{"compound": "Sn2SeS3", "system": "neutral V_{Se} in a sheet, 36 atoms/cell", "method": "DFT (PBE)", "remark": "doubtful: the cell's symmetry or starting geometry may have kept it from a lower structure", "work function [eV]": 4.93}
{"compound": "HfTiMo2C4(010) surface", "space_group": "C2/m", "system": "thickness t = 4.7 Å", "method": "DFT (r2SCAN)", "work function [eV]": 4.04}
{"compound": "NbAsP(100) surface", "space_group": "C2/m", "system": "thickness t = 16.1 Å", "method": "DFT (PBEsol)", "work function [eV]": 4.89}
{"compound": "NbWSi4(100) surface", "space_group": "Cmmm", "system": "thickness t = 4.6 Å", "method": "DFT (r2SCAN)", "work function [eV]": 4.29}
{"compound": "TaNi3", "space_group": "Pmmn", "system": "(100) surface, 4.2 Å film", "method": "DFT (PBE)", "work function [eV]": 4.86}
{"compound": "NbWMo(010) surface", "space_group": "Fmm2", "system": "thickness t = 4.5 Å", "method": "DFT (PBEsol)", "work function [eV]": 4.58}
{"compound": "Fe2SSe", "space_group": "P21/m", "system": "sheet, 2 layers", "method": "DFT (LDA)", "remark": "doubtful", "work function [eV]": 4.87}
{"compound": "MoTe2", "space_group": "P21/m", "system": "sheet, 2 layers", "method": "DFT (LDA)", "work function [eV]": 4.69, "experiment": "MoTe2 (1T' (monoclinic), P21/m): work function = 4.5 eV (film, UPS)"}
{"compound": "Cu2Sb-type MnAlGe", "space_group": "P4/nmm", "system": "(100) surface, 7.7 Å film", "method": "DFT (PBEsol)", "work function [eV]": 4.66}
{"compound": "Co2HfSi2(100) surface", "space_group": "I4/mmm", "system": "thickness t = 5.5 Å", "method": "RPBE", "work function [eV]": 4.38}
{"compound": "NbSeTe", "space_group": "P63mc", "system": "sheet, 2 layers", "method": "DFT (LDA)", "remark": "doubtful", "work function [eV]": 5.31}
{"compound": "Ni2Cu3(001) surface", "space_group": "C2/m", "system": "thickness t = 12.0 Å", "method": "r2SCAN+rVV10", "work function [eV]": 4.57}
{"compound": "4H-elemental silver(0001) surface", "system": "thickness t = 7.1 Å", "method": "PBE+rVV10L", "work function [eV]": 4.55, "experiment": "Ag (phase not stated): work function = 4.5 eV (W0 in W = W0 + alpha T, extrapolated to 0 K, thermionic emission)"}
{"compound": "Ni3Fe(100) surface", "space_group": "Pmmn", "system": "thickness t = 6.0 Å", "method": "DFT (r2SCAN)", "work function [eV]": 5.05}
{"compound": "Sc3Ga2N5(001) surface", "space_group": "C2/m", "system": "thickness t = 4.9 Å", "method": "DFT (PBEsol)", "remark": "doubtful", "work function [eV]": 5.04}
{"compound": "FePdNi(010) surface", "space_group": "Imm2", "system": "thickness t = 8.8 Å", "method": "DFT (PBEsol)", "work function [eV]": 4.67}
{"compound": "HfSeTe", "space_group": "P3m1", "system": "2D sheet, 5-layer-thick film", "method": "optB88-vdW", "remark": "doubtful", "work function [eV]": 5.02}
{"compound": "Zr2CN", "space_group": "P4/mmm", "system": "(110) surface, 7.0 Å film", "method": "DFT (PBE)", "work function [eV]": 2.89}
{"compound": "NiCuSe2S2(110) surface", "space_group": "P2/m", "system": "thickness t = 11.6 Å", "method": "DFT (PBE)", "work function [eV]": 4.96}
{"compound": "AuCuSn8(010) surface", "space_group": "C222", "system": "thickness t = 11.8 Å", "method": "DFT (PBE)", "work function [eV]": 4.00}
{"compound": "Cu2STe", "space_group": "P4mm", "system": "2D sheet, 3-layer-thick film", "method": "DFT (LDA)", "remark": "doubtful", "work function [eV]": 6.23}
{"compound": "Ni3Sn", "space_group": "P63/mmc", "system": "(0001) surface, 10.6 Å film", "method": "optB88-vdW", "work function [eV]": 4.70}
{"compound": "PdNiSi2(010) surface", "space_group": "Pmc21", "system": "thickness t = 17.5 Å", "method": "DFT (PBEsol)", "work function [eV]": 4.37}
{"compound": "SnO2", "system": "In substituting for Sn in a sheet, 8.33% In", "method": "DFT (PBE)", "work function [eV]": 8.19}